rhombohedral Mo6AgS8 (space group R-3), -0.75% [1-100] uniaxial strain | PBE | volume per atom 18.4 Å3/atom
HgGeS2, 2D form | PBEsol | ⟨dNN⟩ 2.476 angstrom | vertical height h between the lowest and highest atoms 4.526 angstrom | cell parameter a 3.974 angstrom | average distance from the S site to its 3 nearest neighbors 2.476 angstrom
trigonal Li3LaPAs (space group P3m1) | r²SCAN | electron effective mass 0.34 mₑ
RbCd4As3 (space group R-3m), -1% biaxial strain in the (0001) plane | LDA | calculated E_gap 0.00 eV
orthorhombic Nd11Ni4In9 (space group Cmmm) | PBE | cell parameter a 14.87 angstrom | lattice parameter b 22.29 angstrom | unit-cell parameter c 3.763 angstrom [experiment: a = 14.729 Å (polycrystal, powder X-ray diffraction, on the paper's own axes)]
hexagonal Pd6InBBi (space group P-6) | SevenNet-l3i5 (machine-learned potential) | lowest optical phonon frequency at Γ (imaginary shown as negative) -56.32 cm⁻¹
γ-Si3N4 (space group Fd-3m), under biaxial strain of -2.4% in the (001) plane | GFN1-xTB (tight binding) | volume per atom 8.7 Å3/atom [experiment: unstrained Si3N4 (P63/m): volume 10.40 Å³/atom (295 K, diffraction)]
rhombohedral SrHfO3 (space group R3m), pressurized to 10 GPa | PBEsol | cell parameter a 5.707 angstrom | unit-cell parameter c 6.989 angstrom | ρ_calc 7.938 g cm⁻³ | volume change -5.242 % [experiment: SrHfO3 (orthorhombic perovskite, Pnma) at ambient pressure: density 7.6 g/cm³]
orthorhombic CdMnHf2O6 (space group Pmc2_1) | PBE+U | volume per atom 12.4 Å3/atom
Cu2H2OS (space group Pm) | MACE-MPA-0 (machine-learned potential) (remark: without LO-TO splitting) | highest Γ-point phonon frequency 3471 cm⁻¹
tetragonal MnFeAl2 (space group P4/mmm), -1.5% strain along the [100] axis, no transverse cell relaxation | PBEsol | density of states within about 0.2 eV of the Fermi energy 0.802 states/eV per atom | mean Fermi velocity ⟨vF⟩ 2.673 10⁵ m/s | spin polarization P close to the Fermi level -60.52 % | largest local spin magnetic moment μ_spin 2.065 Bohr magnetons | E_strain 2.463 meV per atom | uniaxial stress (tension positive) -4.080 GPa
tetragonal LuTaO4 (space group P-4m2), pressurized to 5 GPa | SevenNet-l3i5 (machine-learned potential) | volume per atom 10.8 Å3/atom [experiment: LuTaO4 (P2/c) at ambient pressure: volume 11.92 Å³/atom (diffraction)]
fluorite-type YH2 | PET-OMAD-S (machine-learned potential) | lowest optical phonon frequency at Γ (imaginary shown as negative) 939.8 cm⁻¹
cubic AlSb, under biaxial strain of +3% in the (001) plane | SCAN | hole conductivity effective mass (directional harmonic mean) 0.166 mₑ | E_strain 13.69 meV per atom | avg. in-plane stress (+ = tension) 2.408 GPa [experiment: unstrained AlSb (zincblende, F-43m): hole mass 0.4 m_e (300 K)]
cubic NaO (space group Pm-3m) | MACE-MPA-0 (machine-learned potential) | volume per atom 12.1 Å3/atom [experiment: NaO (P-62m): volume 12.40 Å³/atom (diffraction)]
NaSbSeTe (space group R3m) | PET-MAD-S 1.6 (machine-learned potential) | ΔHf -0.63 eV/atom
tetragonal MgSnGe2O4 (space group I4mm), pressurized to 2 GPa | LDA | volume per atom 14.3 Å3/atom
monoclinic TaNbCN (space group Pm) | r²SCAN | volume per atom 13.6 Å3/atom
trigonal HfZrRuN3 (space group P-3m1), using the HfZrNbN3 cell parameters | PBE | density of states within about 0.4 eV of the Fermi energy 0.311 states/eV per atom
rhombohedral ZnSiN2 (space group R3m), under biaxial strain of -0.8% in the (0001) plane | PET-MAD-S 1.6+D3(BJ) (machine-learned potential) (remark: without LO-TO splitting) | highest Γ-point phonon frequency 1032 cm⁻¹
monoclinic InGaPAs (space group Cm) | PBE | calculated minimum direct energy gap 0.188 eV
rhombohedral NiMn2SnO6 (space group R3) | BLYP (remark: not the ground state) | largest local spin magnetic moment μ_spin 4.176 Bohr magnetons
cubic Fe2P (space group Fm-3m) | PBEsol | net magnetic moment μ 0.66 Bohr magnetons per atom [experiment: Fe2P (hexagonal Fe2P type, P-62m): saturation moment per atom 0.9567 μB (magnetisation)]
tetragonal Zr2Ir3Pt3B2 (space group P4mm) | r²SCAN | density of states within about 0.2 eV of the Fermi energy 0.376 states/eV per atom